Computed values

formula, symmetry, case, functional, result, experiment
monoclinic NaSbS2, "C2/c, No. 15", -, r2SCAN+rVV10, average volume per atom 24 Å³/atom, NaSbS2 (P-1): volume = 23.95 Å³/atom (diffraction)
NaPt4Cd8, "I4/mmm, No. 139", -, r2SCAN, incompressibility 91 GPa, -
InNb3N4, Pm-3m, "wavelength: 800, thickness: 10", PBEsol, CIELAB b* 36; chroma C* 36; solar absorptance αs (flat surface) 21 %; daylight transmittance at a film thickness of 10 nm 57 %; hyperbolic bandwidth 0.00 eV; 800 nm reflectivity contrast between light polarizations 0 points, -
InBrF2, C2/m, -, the Bethe-Salpeter equation (on r2SCAN's bands), "Eb^BSE (lowest singlet exciton) 0.916 eV; singlet–triplet exchange splitting of the lowest exciton 277.5 meV; oscillator strength f of the lowest-energy bright exciton, maximized over light polarization 1.06 per nm³; total oscillator strength density of the lowest-lying bright exciton 0.35 per nm³; energy difference ΔE between the first non-dark singlet state and the lowest singlet state 110 meV; energy of the first bright exciton relative to the lowest singlet exciton 110 meV", -